How well do first-principles methods describe C5H4O4N2 (P21)?

### Volume
| source | value | notes |
|---|---|---|
| experiment | 10.71 Å³/atom | 293 K, diffraction |
| r2SCAN+rVV10 | 9.84 Å³/atom | calculated |